First-principles data

LiWO2 (P-1) by hybrid DFT (HSE06) -> calculated E_g 1.59 eV
Na(HF)₂F·H₂O (C222₁, no. 20) by hybrid DFT (HSE06) -> calculated E_g 7.99 eV
NaPrSe₂ (R3̄m, no. 166) by GW (G₀W₀@r2SCAN) (remark: 4f levels left out) -> calculated E_g 3.32 eV
beta1-K₂ThF₆ by DD-r2SCANH with spin-orbit coupling -> calculated E_g 12.11 eV
RhPd₇ (Fm3̄m, no. 225) by DFT-PBE -> calculated E_g 0.00 eV
Tl3VO4 (Pmn21) by DFT (r2SCAN) -> calculated E_g 2.71 eV
Ba₃Mn₂Fe₂O₈ (P1, no. 1) by DFT (r2SCAN) -> calculated E_g 1.39 eV
NaHF(BF₄) (Cc, no. 9), start: r²SCAN by GW (G₀W₀@r2SCAN) -> calculated E_g 13.55 eV
Sc₂FeSi₂ (Immm, no. 71) by DFT (r2SCAN) -> calculated E_g 0.00 eV
ZnHfTeO₆ (P312, no. 149) by DD-r2SCANH with spin-orbit coupling -> calculated E_g 5.85 eV
FeAsO₄ (Pc, no. 7) by DFT-PBE -> calculated E_g 1.61 eV
Mg₂SCl₂ (P3̄m1, no. 164) by hybrid DFT (HSE06) -> calculated E_g 5.13 eV
K2NaVO4 (Ccc2) by hybrid DFT (HSE06) -> calculated E_g 5.44 eV
RbNi(SeH)Se (Cmce, no. 64) by hybrid DFT (HSE06) -> calculated E_g 1.96 eV
Ce₇O₁₂ (R3̄, no. 148) by DFT (r2SCAN) -> calculated E_g 0.00 eV
Hf₅Re₄Cu (P4/nmm, no. 129) by DFT (r2SCAN) -> calculated E_g 0.00 eV
CaCdO₂ (P4/mmm, no. 123) by hybrid DFT (HSE06) -> calculated E_g 1.79 eV; vs experiment: Cd0.5Ca0.5O (alloy, Fm-3m): optical gap = 2.83 eV
Cr(OH)₂F·H₂O (P2₁, no. 4) by r2SCAN+U+rVV10 -> calculated E_g 2.89 eV
Ba₂InO₂N (Cmc2₁, no. 36) by r2SCAN+rVV10 -> calculated E_g 2.18 eV
RbInH2 (Cmcm) by hybrid DFT (HSE06) -> calculated E_g 1.47 eV
RbCaBi (P4/nmm, no. 129) by hybrid DFT (HSE06) -> calculated E_g 1.49 eV
NaBi(BO₃)₂ (R3̄c, no. 167) by hybrid DFT (HSE06) -> calculated E_g 3.17 eV
CrNbOF5 (P1) by r2SCAN+U -> calculated E_g 1.07 eV
Y2BiSe3I3 (Pmmn) by hybrid DFT (HSE06) -> calculated E_g 1.60 eV